Computed values

[r²SCAN+D3(BJ)] MgCdZn2Te4 in P3m1, No. 156: average volume per atom = 30.9 Å^3/atom
[LDA] Ag2ScPd2 in C2/m, No. 12: average volume per atom = 15.8 Å^3/atom
[PBEsol] LaGe5 in Immm, No. 71: average volume per atom = 20.5 Å^3/atom
[PET-OMAD-S (machine-learned potential)] MgZn2Se3 in P3m1, No. 156: average volume per atom = 23.6 Å^3/atom
[r²SCAN+D3(BJ)] Al3BP3N in Pmm2, No. 25: average volume per atom = 15.4 Å^3/atom
[LDA] NbS in P-6m2, No. 187: average volume per atom = 15.0 Å^3/atom [lab value: volume 15.55 Å³/atom (diffraction)]
[r2SCAN] ScInN2 in R-3m, No. 166: average volume per atom = 12.1 Å^3/atom
[PBEsol] HgSb2 in P-3m1, No. 164: average volume per atom = 27.6 Å^3/atom
[SG4] Au2SnSTe2 in P3m1, No. 156: average volume per atom = 22.8 Å^3/atom
[r2SCAN] Rb5Li3O4 in P-43m: average volume per atom = 20.8 Å^3/atom
[LDA] In2Ga2AsP2Sb in P2, No. 3: average volume per atom = 24.9 Å^3/atom
[PBEsol] LaNiO2 in P4/mmm, -2% biaxial strain in the (100) plane: average volume per atom = 12.3 Å^3/atom